Computed values

crystal; space group; functional; calculated band gap [eV]; experiment
Cs2GeCl4; Cmcm; DD-r2SCANH with spin-orbit coupling; 3.85; -
baddeleyite-type niobium(V) oxynitride; -; HSE; 2.74; NbON (P21/c): band gap = 2.1 eV (film)
MnTe (manganese monotelluride); F-43m; r2SCAN+rVV10; 1.95; MnTe (zincblende, F-43m): band gap = 3.2 eV (film, s-p bandgap, MBE epilayer, optical reflectance)
Li2PdPt; I4/mmm; r2SCAN+rVV10; 0.00; -